DFT results

Task: estimate the r2SCAN+D3(BJ) result for tetragonal ScNbSn [#129].
Answer: electronic density of states near the Fermi level (within about 0.2 eV) 0.949 states/eV per atom

Q: What does WC give for hexagonal Au3Sn [#194]?
A: The electronic density of states near the Fermi level (within about 0.2 eV) is 0.276 states/eV per atom.

Task: estimate the optB88-vdW result for Ti2S3Se [Pm].
Answer: electronic density of states near the Fermi level (within about 0.2 eV) 0.197 states/eV per atom

Q: What does HISS give for orthorhombic Sr2Au [#58]?
A: The electronic density of states near the Fermi level (within about 0.2 eV) is 0.552 states/eV per atom.

Task: estimate the LDA result for L21 Co2FeAl (ε_[111] = -0.75%, uniaxial).
Answer: electronic density of states near the Fermi level (within about 0.2 eV) 0.389 states/eV per atom, average vF 4.658 10⁵ m/s, electron spin polarization in an energy window around EF 18.00 % and largest single-site spin moment (m_max) 2.627 μB
Measurements on CoFe0.5Al0.5 (Pm-3m) find an ordered moment of 2.68 μB (film, 10 nm, for Fe, 300 K, XMCD sum rules).

Task: estimate the SCAN+rVV10 result for hexagonal palladium silicide (Pd2Si) [#189].
Answer: electronic density of states near the Fermi level (within about 0.2 eV) 0.186 states/eV per atom

Q: What does LDA give for ZrNiCuAl [F-43m] (+1.5% biaxial strain in the (001) plane)?
A: The electronic density of states near the Fermi level (within about 0.2 eV) is 0.461 states/eV per atom and the average vF is 3.705 10⁵ m/s.

Q: What does r2SCAN+SOC give for tetragonal Cd2GeSiAs4 [#121]?
A: The electronic density of states near the Fermi level (within about 0.2 eV) is 0.119 states/eV per atom.

Task: estimate the LDA result for D022-Mn3Ga [I4/mmm].
Answer: electronic density of states near the Fermi level (within about 0.2 eV) 1.091 states/eV per atom, average vF 2.484 10⁵ m/s, electron spin polarization in an energy window around EF -28.19 % and largest single-site spin moment (m_max) 1.929 μB
In the lab, Mn3Ga (I4/mmm) shows an ordered moment of 2 μB (powder, for Mn, neutron diffraction).

Q: What does optB88-vdW give for orthorhombic PbSi4C [#44]?
A: The electronic density of states near the Fermi level (within about 0.2 eV) is 0.274 states/eV per atom.

Q: What does MS1 give for cubic CuNiSb [#216]?
A: The electronic density of states near the Fermi level (within about 0.2 eV) is 0.467 states/eV per atom and the average vF is 8.529 10⁵ m/s.

Task: estimate the SCAN result for Ga3AlN3Sb [R3m].
Answer: electronic density of states near the Fermi level (within about 0.2 eV) 0.270 states/eV per atom

Task: estimate the rVV10 result for cubic InSn [#221].
Answer: electronic density of states near the Fermi level (within about 0.2 eV) 0.541 states/eV per atom and average vF 12.64 10⁵ m/s

Task: estimate the HISS result for orthorhombic LaRu2B2 [#70].
Answer: electronic density of states near the Fermi level (within about 0.2 eV) 0.235 states/eV per atom

Q: What does PBEsol give for orthorhombic YRhPtAu [#47]?
A: The electronic density of states near the Fermi level (within about 0.2 eV) is 0.746 states/eV per atom, the average vF is 3.502 10⁵ m/s, the GH is 74.91 GPa, the polycrystalline Young's modulus (Hill) is 196.2 GPa, the Voigt-Reuss-Hill Poisson ratio ν_VRH is 0.309 and the longitudinal wave velocity of the polycrystalline aggregate is 4.361 km/s.

Task: estimate the r2SCAN result for rhombohedral PdB4 [#166].
Answer: electronic density of states near the Fermi level (within about 0.2 eV) 0.113 states/eV per atom, ħω_p (directional average) 5.090 eV, ωp (basal plane) 4.695 eV, c-axis Drude plasma frequency 5.798 eV, direction-averaged ρλ 16.20 10⁻¹⁶ Ω m² and ab-plane ρ × λ 18.55 10⁻¹⁶ Ω m²

Task: estimate the AM05 result for cubic Co2FeSi [#225].
Answer: electronic density of states near the Fermi level (within about 0.2 eV) 1.299 states/eV per atom, average vF 1.999 10⁵ m/s, electron spin polarization in an energy window around EF -71.06 % and largest single-site spin moment (m_max) 2.662 μB
As measured, it has an ordered moment of 2.6 μB (L2_1 full Heusler, for Fe, 300 K, XMCD at L2).

Task: estimate the PBEsol result for tetragonal HfNi2Si2 [#139] (under an applied pressure of 20 GPa).
Answer: electronic density of states near the Fermi level (within about 0.2 eV) 0.530 states/eV per atom

Q: What does r2SCAN give for Cu3AsSe4 [P-43m] (at 1 GPa)?
A: The electronic density of states near the Fermi level (within about 0.2 eV) is 0.351 states/eV per atom.

Task: estimate the TM result for orthorhombic TiTa2C3 [#71].
Answer: electronic density of states near the Fermi level (within about 0.2 eV) 0.298 states/eV per atom

Q: What does WC give for tetragonal Mg2TiAl [#123] (same cell size and shape as Mg2TiSn)?
A: The electronic density of states near the Fermi level (within about 0.2 eV) is 0.636 states/eV per atom and the average vF is 3.491 10⁵ m/s.

Task: estimate the WC+SOC result for tetragonal Sc4ZrN4 [#87].
Answer: electronic density of states near the Fermi level (within about 0.2 eV) 0.322 states/eV per atom

Task: estimate the PBEsol result for rhombohedral Au2SnSb [#166].
Answer: electronic density of states near the Fermi level (within about 0.2 eV) 0.415 states/eV per atom, average vF 10.11 10⁵ m/s, ħω_p (directional average) 8.583 eV, ωp (basal plane) 8.893 eV, c-axis Drude plasma frequency 7.928 eV and direction-averaged ρλ 8.251 10⁻¹⁶ Ω m²

Task: estimate the PBEsol result for tetragonal CoAl4 [#139] (shear strain of +1.12% between the [110] and [001] directions).
Answer: electronic density of states near the Fermi level (within about 0.2 eV) 0.432 states/eV per atom, ħω_p (directional average) 6.597 eV, direction-averaged ρλ 9.215 10⁻¹⁶ Ω m², energy relative to the unstrained structure 0.301 meV atom⁻¹ and shearing stress (τ) 0.592 GPa

Q: What does WC give for rhombohedral Sc2InC [#166]?
A: The electronic density of states near the Fermi level (within about 0.2 eV) is 0.549 states/eV per atom and the average vF is 3.334 10⁵ m/s.

Q: What does LDA give for orthorhombic PtNiB2 [#31]?
A: The electronic density of states near the Fermi level (within about 0.2 eV) is 0.367 states/eV per atom.

Task: estimate the SG4 result for V2CuRuNi2Ga2 [C222].
Answer: electronic density of states near the Fermi level (within about 0.2 eV) 0.849 states/eV per atom

Task: estimate the PBEsol result for tetragonal MnOsAl [#129].
Answer: electronic density of states near the Fermi level (within about 0.2 eV) 0.882 states/eV per atom, GH 136.4 GPa, polycrystalline Young's modulus (Hill) 346.9 GPa, C11 422.1 GPa, C12 175.0 GPa and C13 207.3 GPa

Q: What does PBEsol give for hexagonal Sc2O [#186]?
A: The electronic density of states near the Fermi level (within about 0.2 eV) is 0.859 states/eV per atom.

Task: estimate the TM result for TiNbMoAl [P4mm] (+5.4% shear strain between [001] and [110]).
Answer: electronic density of states near the Fermi level (within about 0.2 eV) 0.493 states/eV per atom, average vF 2.886 10⁵ m/s, energy relative to the unstrained structure 12.57 meV atom⁻¹ and shearing stress (τ) 4.594 GPa

Task: estimate the PBEsol result for monoclinic B4N2AsP [#6] (under an applied pressure of 4.5 GPa).
Answer: electronic density of states near the Fermi level (within about 0.2 eV) 0.042 states/eV per atom

Task: estimate the rVV10 result for tetragonal Pd5SnSe2 [#139].
Answer: electronic density of states near the Fermi level (within about 0.2 eV) 0.451 states/eV per atom, GH 30.52 GPa, polycrystalline Young's modulus (Hill) 78.35 GPa, C11 116.0 GPa, C12 56.86 GPa and C13 42.02 GPa